With PBE, we obtain for AlSb in F-43m, no. 216 (-0.8% uniaxial deformation along [110]) a lowest optical-branch frequency at the BZ center (negative for an imaginary mode) of 305.3 1/cm.
Calculations on CdZn2Te3 in I-4m2, no. 119 (shear strain of +4.5% between the [001] and [110] directions) with PBEsol yield a lowest optical-branch frequency at the BZ center (negative for an imaginary mode) of 37.23 1/cm.
Calculations on rutile TiO2 in P42/mnm (-0.5% biaxial strain in the (001) plane) with GFN1-xTB (tight binding) yield a lowest optical-branch frequency at the BZ center (negative for an imaginary mode) of -176.7 1/cm.
Calculations on ordered Cd0.5Zn0.5Se in P3m1, no. 156 with PBE yield a lowest optical-branch frequency at the BZ center (negative for an imaginary mode) of 41.97 1/cm.
With Tersoff (force field), we obtain for SiGe in R-3m (-1% uniaxial strain along [11-20]) a lowest optical-branch frequency at the BZ center (negative for an imaginary mode) of 125.7 1/cm.
With revPBE+D3(BJ), we obtain for CdZnSeTe in R3m a lowest optical-branch frequency at the BZ center (negative for an imaginary mode) of 33.57 1/cm.
With PBEsol, we obtain for 4H-ZnSe in P63mc (+3.6% biaxial strain in the (0001) plane) a lowest optical-branch frequency at the BZ center (negative for an imaginary mode) of 36.86 1/cm.
Calculations on half-Heusler YPtBi (-4.5% isotropic strain within the (111) plane) with PET-OMat-S (machine-learned potential) yield a lowest optical-branch frequency at the BZ center (negative for an imaginary mode) of 105.6 1/cm.
With SevenNet-0 (machine-learned potential), we obtain for ordered K0.5Li0.5MnO2 in Pmm2, no. 25 a lowest optical-branch frequency at the BZ center (negative for an imaginary mode) of -91.45 1/cm.
Calculations on hexagonal WN in P-6m2, no. 187 (-1.5% isotropic strain within the (0001) plane) with PET-OMAD-S (machine-learned potential) yield a lowest optical-branch frequency at the BZ center (negative for an imaginary mode) of 458.0 1/cm.
With PBE, we obtain for a two-dimensional crystal of GeS (-1.5% equibiaxial in-plane strain) a lowest optical-branch frequency at the BZ center (negative for an imaginary mode) of 83.19 1/cm.
With PET-MAD-S 1.6 (machine-learned potential), we obtain for K4SnS4 in P-43m, no. 215 a lowest optical-branch frequency at the BZ center (negative for an imaginary mode) of 65.57 1/cm.
Calculations on CdZnTe2 in P3m1 (at 3 GPa) with bond-order (force field) yield a lowest optical-branch frequency at the BZ center (negative for an imaginary mode) of 61.50 1/cm.
With r²SCAN, we obtain for orthorhombic RuB2 (-1% uniaxial deformation along [001]) a lowest optical-branch frequency at the BZ center (negative for an imaginary mode) of 139.0 1/cm.
Calculations on ordered Hf0.75Ti0.25C in Pmmm, no. 47 with PET-OMAD-S (machine-learned potential) yield a lowest optical-branch frequency at the BZ center (negative for an imaginary mode) of 132.0 1/cm.
With PET-OMat-S+D3(BJ) (machine-learned potential), we obtain for Ba2SnTiO6 in Fm-3m, no. 225 (+1% isotropic strain within the (001) plane) a lowest optical-branch frequency at the BZ center (negative for an imaginary mode) of 117.7 1/cm.
With PBEsol, we obtain for LiPdGa2 in Fm-3m, no. 225 a lowest optical-branch frequency at the BZ center (negative for an imaginary mode) of 146.2 1/cm.
Calculations on MoSeTe in R3m with PBE+D3(BJ) yield a lowest optical-branch frequency at the BZ center (negative for an imaginary mode) of 139.0 1/cm, a ⟨ε∞⟩ of 16.83 and a polarization-averaged long-wavelength refractive index of 4.103.
Calculations on Sc2MnSiN4 in P-6m2, no. 187 with SevenNet-l3i5 (machine-learned potential) (remark: doubtful: it relaxed to a cell whose proportions differ from the given one's by over 8%) yield a lowest optical-branch frequency at the BZ center (negative for an imaginary mode) of 68.28 1/cm.
With PBEsol, we obtain for CdO in Fm-3m, no. 225 (+0.8% uniaxial deformation along [110]) a lowest optical-branch frequency at the BZ center (negative for an imaginary mode) of 241.5 1/cm.
Calculations on Mn3Co2Ni in P4/mmm, no. 123 with PBE yield a lowest optical-branch frequency at the BZ center (negative for an imaginary mode) of 137.1 1/cm.
With MACE-MPA-0 (machine-learned potential), we obtain for Sc2CrN2O2 in P-6m2, no. 187 a lowest optical-branch frequency at the BZ center (negative for an imaginary mode) of -156.1 1/cm.
With MACE-MPA-0 (machine-learned potential), we obtain for Sn2BiTaO6 in R-3, no. 148 a lowest optical-branch frequency at the BZ center (negative for an imaginary mode) of -94.67 1/cm.
With SevenNet-l3i5 (machine-learned potential), we obtain for Co2Mg11 in I-43m, no. 217 a lowest optical-branch frequency at the BZ center (negative for an imaginary mode) of 69.90 1/cm.
With PBE, we obtain for Mg2GeO4 in P-3m1, no. 164 (-0.5% isotropic strain within the (0001) plane) a lowest optical-branch frequency at the BZ center (negative for an imaginary mode) of 120.2 1/cm, a ⟨ε∞⟩ of 3.150, a polarization-averaged long-wavelength refractive index of 1.775 and a double refraction (ne − no) of 0.074. Experimentally, unstrained Mg2GeO4 (Fd-3m) has a refractive index of 1.769 (powder, at 589 nm, grain immersion in white light).
With MACE-MPA-0 (machine-learned potential), we obtain for KBiHf2O6 in C2/m, no. 12 a lowest optical-branch frequency at the BZ center (negative for an imaginary mode) of -42.57 1/cm.
With PET-OMat-S (machine-learned potential), we obtain for VO2 in P42/mnm (on the lattice of SnO2) a lowest optical-branch frequency at the BZ center (negative for an imaginary mode) of -277.8 1/cm.
With PET-OMat-S (machine-learned potential), we obtain for ordered Hf0.25Ti0.75Si2 in Amm2, no. 38 a lowest optical-branch frequency at the BZ center (negative for an imaginary mode) of 144.9 1/cm.
Calculations on KLaRu2O6 in P4/mmm, no. 123 with MACE-MPA-0 (machine-learned potential) yield a lowest optical-branch frequency at the BZ center (negative for an imaginary mode) of 40.86 1/cm.
With r²SCAN, we obtain for ordered CdS0.5Te0.5 in P3m1, no. 156 (+2% isotropic strain within the (0001) plane) a lowest optical-branch frequency at the BZ center (negative for an imaginary mode) of 34.17 1/cm.
Calculations on CuGaAl in F-43m, no. 216 with PBE yield a lowest optical-branch frequency at the BZ center (negative for an imaginary mode) of 179.7 1/cm.
With GFN1-xTB (tight binding), we obtain for wurtzite InN in P63mc, no. 186 (shear strain of +3.6% between the [0001] and [1-100] directions) a lowest optical-branch frequency at the BZ center (negative for an imaginary mode) of 67.70 1/cm.